- O3 Sb2 (space group F-43m): PBE volume 15.4 Å³/atom; vs expt.: O3 Sb2 (Fd-3m): volume = 17.17 Å³/atom (diffraction)
- La2PtSi2 (space group C2/m): PBEsol volume 22.7 Å³/atom